formula	symmetry	case	functional	remark	result	observed
YPt2In	P2_1/m	(010) facet, 6.5 Å film	PET-MAD-S 1.6 (machine-learned potential)	-	surface energy γ 1.37 J m-2	-
HfTi3Mn2	P4/mmm	(101) facet, 5.7 Å film	MACE-MPA-0 (machine-learned potential)	-	surface energy γ 1.97 J m-2	-
YPd9In2	P4/mmm	neutral nitrogen interstitial defect (N(i)), 24-atom cell	HSE06 hybrid DFT	-	density of electronic states g(E) within roughly 0.4 eV on either side of the Fermi level 0.259 states/eV per atom	-
Mo3B2	P4/mbm	lithium incorporated on the molybdenum sublattice (LiMo) (12-fold site), 1 in 18	SG4	doubtful	energy of substitution 0.06 eV	-
kieserite-type H2MnSeO5	-	copper incorporated on the manganese sublattice (CuMn), 1 in 4	PBEsol+DMFT	not the ground state	largest long-lived d-shell local moment in the paramagnetic state 4.842 Bohr magnetons; maximum instantaneous local moment of a d shell 4.857 Bohr magnetons	-
η-TiNi3	P63/mmc	(0001) surface, 10.3 Å film	DFT-LDA	doubtful: it includes the strain energy of another functional's geometry	surface energy γ 2.68 J m-2	-
Ti3V2C5	C2/m	(010) facet, 6.3 Å film	r²SCAN+rVV10	-	density of electronic states g(E) within roughly 0.2 eV on either side of the Fermi level 0.291 states/eV per atom	-
ZrPdGe	P2_1/m	-	HSEsol	-	density of electronic states g(E) within roughly 0.4 eV on either side of the Fermi level 0.234 states/eV per atom	-
Cu14ZnSn	Amm2	-	DFT-LDA	-	density of electronic states g(E) within roughly 0.4 eV on either side of the Fermi level 0.286 states/eV per atom	-
Nb2W2Mo	Fmm2	(110) facet, 6.5 Å film	r²SCAN+SOC	-	work function φ 3.96 eV	-
NbMoSn4	I4/mcm	Pb substituting for Sn, 1 in 16	r²SCAN+SOC	doubtful: it includes the strain energy of another functional's geometry	energy of substitution 0.50 eV	-
Zr2Ti2MoC4	Cm	-	r2SCAN meta-GGA	-	cell volume per atom 12.6 Å³ per atom	-
SrPdSn3	I4mm	calcium incorporated on the strontium sublattice (CaSr), 1 in 5	HSE06 hybrid DFT	-	density of electronic states g(E) within roughly 0.4 eV on either side of the Fermi level 0.269 states/eV per atom	-
Ti3Ta3C4Si2	P-3m1	neutral vacant silicon site (VSi), 48-atom cell	r²SCAN-L	-	density of electronic states g(E) within roughly 0.4 eV on either side of the Fermi level 0.372 states/eV per atom	-
SnAt2	P6_3mc	ultrathin sheet, 1 layer	r²SCAN+rVV10	-	hole effective mass (harmonic mean over directions) 0.742 m₀	-
La2Au3GaAl4	C222	lutetium incorporated on the lanthanum sublattice (LuLa), 1 in 6	AM05	doubtful: it includes the strain energy of another functional's geometry	energy of substitution 0.80 eV	-
ZrGa2	Cmmm	(010) facet, 12.8 Å film	r2SCAN meta-GGA	doubtful: the k-mesh, or the interpolation on it, may be too coarse	density of electronic states g(E) within roughly 0.2 eV on either side of the Fermi level 0.323 states/eV per atom	-
tetragonal sodium aluminium hydride	-	(101) facet, 4.5 Å film	r2SCAN meta-GGA	-	ionization energy 6.74 eV	-
Hf5Ga	Cmmm	(010) facet, 19.6 Å film	DFT (PBEsol)	-	calculated VBM–CBM gap 0.00 eV	-
δ-Al3Ni2	P-3m1	(11-20) facet, 8.0 Å film	DFT-LDA	doubtful	density of electronic states g(E) within roughly 0.2 eV on either side of the Fermi level 0.479 states/eV per atom	-
CoPtNi2	I-4m2	(100) facet, 5.4 Å film	HISS	doubtful: the cells may be in different spin or electronic states, so their differences needn't come from the stated change	density of electronic states g(E) within roughly 0.2 eV on either side of the Fermi level 0.263 states/eV per atom; DOS spin polarization near E_F -33.68 %; maximum atom-resolved spin moment 2.425 Bohr magnetons	-
MoRu3Al2	P4/mmm	germanium incorporated on the aluminum sublattice (GeAl), 1 in 8	DFT (PBEsol)	-	energy of substitution 0.54 eV	-
Y3PtAl3Ge2	P-62m	(10-10) facet, 18.0 Å film	r2SCAN meta-GGA	-	density of electronic states g(E) within roughly 0.2 eV on either side of the Fermi level 0.336 states/eV per atom	-
gamma-tellurium dioxide	-	(100) facet, 8.6 Å film	DFT (PBEsol)	-	calculated direct band gap 2.551 eV	bulk TeO2 (alpha-TeO2 (paratellurite), P41212): smallest direct gap = 3.79 eV (powder, diffuse reflectance spectroscopy)